Mg3Zn2CdS3Se3 (P31m) by PBEsol -> volume 23.4 Å3/atom
Lu4 O3 P2 (P-6m2) by PBEsol -> ρ 9.103 g/cm³, mean nearest-neighbour distance 2.338 angstrom, a-axis length 6.926 angstrom, unit-cell parameter c 3.555 angstrom, average distance from the Lu site to the atoms in its nearest-neighbour shell 2.294 angstrom
Au1 Ga1 Sb2 Te5 (P-3m1), +4.5% [0001]/[1-100] shear strain by LDA -> DOS within ~0.4 eV of EF 0.474 states/eV per atom
BaH2 (Pnma), -1.2% uniaxial strain along [100] by LDA -> theoretical energy gap 2.31 eV
Ag2 Cl6 Re1 (R-3) by rVV10 (remark: not the ground state) -> volume 23.3 Å3/atom; vs experiment: volume = 23.19 Å³/atom (293 K, diffraction)
Sc2TaBiN4 (P-6m2) by PET-MAD-S 1.6 (machine-learned potential) (remark: without LO-TO splitting) -> ω_max(Γ) 666 cm^-1
ferroelectric orthorhombic ZrO2 by PBEsol -> longest center-to-vertex distance in the O coordination polyhedron 2.251 angstrom
CsMnNiF5 (C2/c) by PBE+U -> volume 16.2 Å3/atom
ordered W0.25Mo0.75Te2 (Pmm2), (010) in-plane biaxial strain of +1.6%, no out-of-plane cell relaxation by rev-vdW-DF2 (remark: doubtful) -> effective mass of electrons 0.56 m_0
MgO (P63mc) by PBE0@PBE -> theoretical energy gap 5.78 eV; vs experiment: MgO (Fm-3m): band gap = 8.0 eV (probably optical gap)
ordered Si0.5Ge0.5 (P-3m1), (11-20) in-plane biaxial strain of +2.4% by Tersoff (force field) -> lowest zone-center optical phonon frequency (negative if imaginary) 142.7 cm^-1
Tl3SbS3 (R3m) by rSCAN -> theoretical energy gap 1.81 eV; vs experiment: band gap = 1.48 eV (direct)